PBE gives substitutional Ge on the In site in Ag₆InSn (P4/mmm, No. 123) (on 1 of 4 sublattice sites) (remark: doubtful: the k-mesh, or the interpolation on it, may be too coarse) a near-Fermi-level density of states (DOS, window half-width ≈ 0.4 eV) of 0.264 states/eV per atom.
optB88-vdW gives Si₇C (P1̄, No. 2) a near-Fermi-level density of states (DOS, window half-width ≈ 0.4 eV) of 0.073 states/eV per atom.
PBEsol predicts that Hf3ZrC2N2 (Pmm2) has a near-Fermi-level density of states (DOS, window half-width ≈ 0.4 eV) of 0.200 states/eV per atom.
PBE predicts that Nb substituting for V in V2HfMoO8 (Cmmm) (1 in 4) has a near-Fermi-level density of states (DOS, window half-width ≈ 0.4 eV) of 0.376 states/eV per atom, a spin polarisation in the vicinity of the Fermi level of 82.23 %, a total spin moment per cell of 8.002 Bohr magnetons and a highest spin moment of any atom of 1.589 Bohr magnetons.
PBE predicts that substitutional Nb on the W site in ordered W₀.₂₅Mo₀.₇₅ (P4/mmm, No. 123) (25% Nb doping, +1.5% biaxial strain in the (001) plane) has a near-Fermi-level density of states (DOS, window half-width ≈ 0.4 eV) of 0.543 states/eV per atom.
r²SCAN gives substitutional Ga on the Fe site in FeCoPd₂ (Pmmm, No. 47) (on 1 of 8 sublattice sites) a near-Fermi-level density of states (DOS, window half-width ≈ 0.4 eV) of 0.636 states/eV per atom, a spin polarisation in the vicinity of the Fermi level of -61.15 %, a total spin moment per cell of 44.33 Bohr magnetons and a highest spin moment of any atom of 3.363 Bohr magnetons.
WC gives substitutional Ti on the W site in ordered W₀.₅Mo₀.₅N (P6₃/mmc, No. 194) (on 1 of 8 sublattice sites) a near-Fermi-level density of states (DOS, window half-width ≈ 0.4 eV) of 0.328 states/eV per atom.
PBE gives substitutional Cu on the Ni site in CoNi₂Si₆ (P3̄m1, No. 164) (with 12.5% copper) a near-Fermi-level density of states (DOS, window half-width ≈ 0.4 eV) of 0.238 states/eV per atom.
PBE gives substitutional P on the Te site (next to 2 Pd and 1 Pt) in PtPdTe₂Se₂ (Pm, No. 6) (on 1 of 8 sublattice sites) a near-Fermi-level density of states (DOS, window half-width ≈ 0.4 eV) of 0.361 states/eV per atom.
WC predicts that HfReS2Te2 (Imm2) has a near-Fermi-level density of states (DOS, window half-width ≈ 0.4 eV) of 0.473 states/eV per atom.
PBE predicts that Rh (Fm3̄m, No. 225) has a near-Fermi-level density of states (DOS, window half-width ≈ 0.4 eV) of 1.450 states/eV per atom.
PBE+D3(BJ) predicts that the neutral S vacancy (next to 3 W) in TaWS₂Se₂ (P3m1, No. 156) (24 atoms/cell) has a near-Fermi-level density of states (DOS, window half-width ≈ 0.4 eV) of 0.405 states/eV per atom.
rVV10 gives LaPd₂Ge₂ (I4/mmm, No. 139) a near-Fermi-level density of states (DOS, window half-width ≈ 0.4 eV) of 0.588 states/eV per atom.
r2SCAN+D3(BJ)-ATM+SOC gives NbAlN2 (P-3m1) (under +2.4% of biaxial strain in the (0001) plane (on the ordered crystal's own axes)) a near-Fermi-level density of states (DOS, window half-width ≈ 0.4 eV) of 0.268 states/eV per atom.
PBE predicts that the neutral Cu vacancy in CuIn₂O₄ (Fd3̄m, No. 227) (28 atoms/cell) has a near-Fermi-level density of states (DOS, window half-width ≈ 0.4 eV) of 0.562 states/eV per atom, a spin polarisation in the vicinity of the Fermi level of -65.17 %, a total spin moment per cell of 5 Bohr magnetons and a highest spin moment of any atom of 0.806 Bohr magnetons.
LDA gives substitutional In on the Ga site (site 3 of 3) in Ga₃AlN₃P (P3m1, No. 156) (on 1 of 12 sublattice sites) a near-Fermi-level density of states (DOS, window half-width ≈ 0.4 eV) of 0.066 states/eV per atom.
rev-vdW-DF2 gives C substituting for B (site 2 of 3) in hP12-WB2 (P63/mmc) (12.5% C) a near-Fermi-level density of states (DOS, window half-width ≈ 0.4 eV) of 0.398 states/eV per atom.
PBE+D3(BJ) predicts that a neutral H interstitial defect in TiSnSe₄ (P3̄m1, No. 164) (24 atoms/cell) has a near-Fermi-level density of states (DOS, window half-width ≈ 0.4 eV) of 0.269 states/eV per atom.
r²SCAN gives substitutional Au on the Bi site in MgBi (P6̄m2, No. 187) (doped at 1 in 18, biaxially strained by +1% in the (0001) plane) a near-Fermi-level density of states (DOS, window half-width ≈ 0.4 eV) of 0.475 states/eV per atom.
PBEsol gives a neutral Zr interstitial in Zr (Fm-3m) (27-atom cell) a near-Fermi-level density of states (DOS, window half-width ≈ 0.4 eV) of 1.293 states/eV per atom.
PBE gives MgB₂ (Cmmm, No. 65) a near-Fermi-level density of states (DOS, window half-width ≈ 0.4 eV) of 0.226 states/eV per atom, an isotropically averaged Drude plasma energy of 7.002 eV and a ρ0λ averaged over transport directions of 9.185 10⁻¹⁶ Ω m². Experiment gives MgB2 (P6/mmm) a plasma energy of 6.3 eV (roughly, along c, from the spectral weight below 1.7 eV, at room temperature, by ellipsometry and reflectivity, on a single crystal).
r2SCAN+SOC gives the neutral Ge vacancy (site 2 of 3) in ordered Si₂.₅Ge₁.₅C (Cm, No. 8) (30 atoms/cell) a near-Fermi-level density of states (DOS, window half-width ≈ 0.4 eV) of 0.138 states/eV per atom.
BLYP gives Ta₃CoW₂Mo₃ (R3, No. 146) a near-Fermi-level density of states (DOS, window half-width ≈ 0.4 eV) of 0.763 states/eV per atom, a spin polarisation in the vicinity of the Fermi level of 5.92 % and a highest spin moment of any atom of 1.319 Bohr magnetons.
r2SCAN+D3(BJ)-ATM gives the neutral Te vacancy in ordered Ta₀.₅Nb₀.₅STe (P6̄m2, No. 187) (24 atoms/cell) (remark: doubtful) a near-Fermi-level density of states (DOS, window half-width ≈ 0.4 eV) of 0.623 states/eV per atom.
r²SCAN predicts that NbWAl₁₀ (P312, No. 149) (remark: doubtful: the average over energy may be far from the value at the Fermi level itself, and can even change the other way) has a near-Fermi-level density of states (DOS, window half-width ≈ 0.4 eV) of 0.269 states/eV per atom.
PBE gives O substituting for N (site 1 of 3) in Ti4AlN5 (R-3m) (20% O) a near-Fermi-level density of states (DOS, window half-width ≈ 0.4 eV) of 0.345 states/eV per atom.
PBEsol gives lonsdaleite-type Sn a near-Fermi-level density of states (DOS, window half-width ≈ 0.4 eV) of 0.104 states/eV per atom.
PBE gives Ag (Fm-3m) (remark: doubtful: the k-mesh, or the interpolation on it, may be too coarse) a near-Fermi-level density of states (DOS, window half-width ≈ 0.4 eV) of 0.302 states/eV per atom.
PW91 predicts that substitutional Cu on the Ni site (site 1 of 2) in Ni₃RuPt₂ (C2/m, No. 12) (with 16.7% copper) has a near-Fermi-level density of states (DOS, window half-width ≈ 0.4 eV) of 1.471 states/eV per atom, a total spin moment per cell of 0.000 Bohr magnetons and a highest spin moment of any atom of 0.000 Bohr magnetons.
GFN1-xTB (tight binding) predicts that TaSi4C5 (P3m1) has a near-Fermi-level density of states (DOS, window half-width ≈ 0.4 eV) of 0.228 states/eV per atom.
vdW-DF-cx predicts that a neutral Nb antisite on the Ti site in TiTaNbC₃ (Imm2, No. 44) (30 atoms/cell) has a near-Fermi-level density of states (DOS, window half-width ≈ 0.4 eV) of 0.317 states/eV per atom.
PBEsol predicts that face-centered cubic Co has a near-Fermi-level density of states (DOS, window half-width ≈ 0.4 eV) of 1.144 states/eV per atom, a spin polarisation in the vicinity of the Fermi level of -61.69 % and a highest spin moment of any atom of 1.611 Bohr magnetons. As measured, Co (cubic close-packed (fcc), nanocrystalline, Fm-3m) has an ordered moment of 1.8 μB (film, 21.6 nm, for Co, 300 K, SQUID magnetometry).